How well do first-principles methods describe MgCe (Pm-3m)?

### Volume
| source | value | notes |
|---|---|---|
| experiment | 29.61 Å³/atom | diffraction |
| PBEsol | 26.52 Å³/atom | calculated |
| PET-OMat-S (machine-learned potential) | 27.98 Å³/atom | calculated |
| PW91 | 27.8 Å³/atom | calculated |
| MS2 | 26.77 Å³/atom | calculated |
| PBE | 29.6 Å³/atom | calculated |
| r²SCAN | 29.25 Å³/atom | calculated |

### Band gap
| source | value | notes |
|---|---|---|
| experiment | 0 eV | CsCl type, a metal, no gap |
| PBEsol+SOC | 0.00 eV | calculated |
| PBEsol | 0.00 eV | calculated |
| HISS | 0.00 eV | calculated |
| r²SCAN | 0.00 eV | calculated |
| LDA | 0.00 eV | calculated |
| PW91 | 0.00 eV | calculated |
| HSE06 | 0.00 eV | calculated |
| PBE | 0.00 eV | calculated |
| MS2 | 0.00 eV | calculated |
| BEEF-vdW | 0.00 eV | calculated |

### Lattice constant a
| source | value | notes |
|---|---|---|
| experiment | 3.91 Å | CsCl type, 298 K |
| experiment | 3.9 Å | CsCl type |
| experiment | 3.899 Å | CsCl type, 298 K |
| PBEsol | 3.77 Å | calculated |